| crystal | space group | case | theory | result | experimental value |
|---|---|---|---|---|---|
| ThAu | Cmcm, No. 63 | Hf-on-Th substitution, site fraction 1/12 | r2SCAN | a-axis lattice constant 3.842 angstrom; b 11.63 angstrom; c lattice constant 4.572 angstrom; mean distance between the dopant and its 7 nearest neighbours 2.927 angstrom; relative change in mean atomic volume -2.011 % | - |
| monoclinic gallium oxide | - | (100) surface plane, 18.2 Å thin film | PBE0@PBE | calculated band gap 4.41 eV | bulk Ga2O3 (β, C2/m): optical gap = 4.7 eV (single crystal, (100) face, UV transmission) |
| 2H-WSSe | P63mc | sheet, 1 layer | r2SCAN+D3(BJ) | calculated direct gap E_g,dir 1.844 eV | WSSe (alloy, P63/mmc): optical gap = 1.77 eV (1 layer, micro-photoluminescence peak) |
| CdHgSTe | P3m1, No. 156 | (11-20) surface plane, 4.4 Å thin film | r2SCAN+D3(BJ) | electron affinity (EA) 3.61 eV | - |